Computed values

ZnTe (space group F-43m); HSEsol; computed band gap: 2.15 eV [experiment: band gap 2.26 eV]
AlGa2Sb3 (space group Imm2); PET-MAD-S 1.6+D3(BJ) (machine-learned potential); mean lattice thermal conductivity at 300 K: 39.76 W/(m K); mean lattice thermal conductivity at 300 K with a single isotope of each element: 40.52 W/(m K)
cubic caesium potassium antimonide, under 6 GPa pressure; GLLB-SC; computed smallest direct gap: 3.153 eV [experiment: CsK2Sb (cubic, Fm-3m): band gap 1.0 eV (p-type photocathode)]
ZrHfN2 (space group P4/nmm); GGA-PBEsol; elastic constant C33: 606.8 GPa; elastic constant C44: 126.6 GPa; Poisson's ratio (Hill average): 0.250; longitudinal speed of sound in a polycrystal: 6.836 km/s; transverse speed of sound in a polycrystal: 3.948 km/s; elastic Debye temperature: 576.4 K
CuAl2-type In2Ag; r²SCAN; resistivity at 300 K: 13.3 μΩ cm
TiAlC2 (space group R-3m); GGA-PBEsol; elastic constant C13: 164.2 GPa; elastic constant C33: 333.8 GPa; elastic constant C44: 86.89 GPa; Drude plasma energy (mean over directions): 5.687 eV; Drude plasma energy (in the basal plane): 6.202 eV; Drude plasma energy (along c): 4.483 eV
TiNiSi (space group F-43m), at 5 GPa; GW (G0W0 from PBE); computed band gap: 1.17 eV
SnPtTi (space group F-43m), in the TiPtGe lattice; GGA-PBEsol; computed band gap: 0.92 eV
L12 MgAg3 (space group Pm-3m), -2.4% biaxial strain in the (001) plane, other dimensions held; r²SCAN; density of states within about 0.2 eV of the Fermi level: 0.260 states/eV per atom; mean Fermi velocity: 13.12 10⁵ m/s; Drude plasma energy (mean over directions): 9.003 eV; Drude plasma energy (in the basal plane): 8.942 eV; Drude plasma energy (along c): 9.122 eV; resistivity times mean free path, ρλ (mean over directions): 8.537 10⁻¹⁶ Ω m²
Sc3AlN4 (space group I4/mmm), +1% biaxial strain in the (001) plane, other dimensions held; GGA-PBEsol; mean distance to the nearest neighbour: 2.148 Å; shortest distance from N to its first shell of neighbours: 2.089 Å; longest distance from N to its first shell of neighbours: 2.258 Å
cubic trilithium antimonide, biaxially strained by +1.6% in the (001) plane; PBEsol+D3(BJ); hole mass (harmonic mean over directions): 0.261 m_e; energy relative to the unstrained cell: 1.576 meV/atom; mean in-plane stress, positive in tension: 0.928 GPa
Mg2CaSb2 (space group P-3m1); GGA-PBEsol; lowest optical phonon at the zone centre (negative if imaginary): 77.49 cm⁻¹; mean lattice thermal conductivity at 300 K: 5.054 W/(m K); lattice thermal conductivity across the c axis at 300 K: 5.048 W/(m K); lattice thermal conductivity along the c axis at 300 K: 5.068 W/(m K); mean lattice thermal conductivity at 300 K with a single isotope of each element: 5.109 W/(m K) [experiment: thermal conductivity 4.55 W/(m K) (polycrystal, 295 K, laser flash)]
Sc2Co (space group I4/mcm); r²SCAN; volume: 18.5 Å³/atom [experiment: volume 19.04 Å³/atom (diffraction)]
D022 TaAl3 (space group I4/mmm), at 9 GPa; GGA-PBEsol; change in volume: -5.613 %
Cu2AgIr (space group P3m1); GGA-PBE; density of states within about 0.2 eV of the Fermi level: 0.687 states/eV per atom; mean Fermi velocity: 4.757 10⁵ m/s
ScLiS2 (space group R-3m), under 8 GPa pressure; HSE; computed band gap: 2.03 eV
AlB2-type magnesium diboride (space group P6/mmm), biaxially strained by -1.6% in the (11-20) plane; r²SCAN; resistivity at 300 K: 5.7 μΩ cm [experiment: unstrained MgB2 (AlB2 type, P6/mmm): resistivity 10 μΩ cm (300 K, clean sample)]
NaTaAs2 (space group R-3m); SevenNet-l3i5 (machine-learned potential) (remark: without LO-TO splitting); highest zone-center phonon: 213 cm-1
zinc blende ZnO, biaxially strained by -3% in the (111) plane; GGA-PBEsol; bulk modulus: 166 GPa [experiment: unstrained ZnO (4-coordinated): bulk modulus 142.6 GPa]
Li2NaP (space group Fm-3m); GGA-PBEsol; static dielectric constant: 15.0
IrRuGeSi (space group P4mm); AM05; volume: 13.3 Å³/atom
AlZr2N (space group P63/mmc); GGA-PBE (remark: doubtful: it includes the strain energy of another functional's geometry); formation energy: -1.21 eV/atom
SnSi7 (space group P-4m2); GGA-PBEsol; bulk modulus: 84 GPa
alpha-Ta2C (space group P-3m1), +3% uniaxial strain along [0001]; GGA-PBE; volume: 14.2 Å³/atom [experiment: unstrained Ta2C (P-3m1): volume 13.77 Å³/atom (293 K, diffraction)]
AlAg (space group I41/amd); PET-OMAD-S (machine-learned potential); shear modulus (Hill average): 20.44 GPa; Young's modulus (Hill average): 57.37 GPa; elastic constant C11: 142.4 GPa; elastic constant C12: 89.24 GPa; elastic constant C13: 62.39 GPa; elastic constant C33: 177.3 GPa
ZnMgSe2 (space group P3m1); PBEsol on HSE06 bands + SOC; electron mobility at 300 K (mean over directions): 458.4 cm²/(V s); electron mobility at 300 K (in the basal plane): 482.1 cm²/(V s); electron mobility at 300 K (along c): 410.8 cm²/(V s); electron mobility at 300 K (in the strained plane, on average): 482.1 cm²/(V s); electron mobility at 300 K (normal to the strained plane): 410.8 cm²/(V s); hole mobility at 300 K (mean over directions): 34.74 cm²/(V s)
AlInMgO4 (space group R3m); r²SCAN; hole mass (harmonic mean over directions): 2.527 m_e
Mo2NbTa (space group P4/mmm); PET-OMAD-S (machine-learned potential); elastic constant C44: 40.97 GPa; Poisson's ratio (Hill average): 0.379; longitudinal speed of sound in a polycrystal: 4.871 km/s; transverse speed of sound in a polycrystal: 2.151 km/s; elastic Debye temperature: 285.1 K
CuAu-ordered Ga2PAs (space group P-4m2), biaxially strained by -1% in the (001) plane; r²SCAN; energy relative to the unstrained cell: 1.893 meV/atom; mean in-plane stress, positive in tension: -1.416 GPa
KI (space group Fm-3m), at 3 GPa; GGA-PBEsol; lattice constant a: 6.642 Å; density: 3.763 g/cm³; mean distance to the nearest neighbour: 3.321 Å; shortest distance from K to its first shell of neighbours: 3.321 Å; longest distance from K to its first shell of neighbours: 3.321 Å; change in volume: -15.11 % [experiment: KI (Fm-3m) at ambient pressure: a = 7.05 Å (298 K), density 3.1 g/cm³ (initial density of shock specimen)]
Si2GeSn (space group P-4m2); r²SCAN; volume: 24.2 Å³/atom
SnNaAs (space group P63mc); DFT-LDA; lowest optical phonon at the zone centre (negative if imaginary): 35.46 cm⁻¹